Calculations on PdScSn (P-62m, hexagonal) (uniaxial strain ε = +2% along [0001]) with DFT-PBEsol yield a volume of 19.0 Å³/atom.
Calculations on AsBIn2P2 (Cm, monoclinic) with DFT-PBEsol yield a volume of 20.6 Å³/atom.
Calculations on Ge2Ta2W (P4/mbm, tetragonal) (-1.5% (001) biaxial strain) with r2SCAN+SOC yield a volume of 15.8 Å³/atom.
Measurements on CSi (24-layer polytype, R3m) find a volume of 10.37 Å³/atom (diffraction). With DFT-r2SCAN, we obtain for 4H-CSi (relaxed from P63mc polymorph 2) a volume of 10.3 Å³/atom.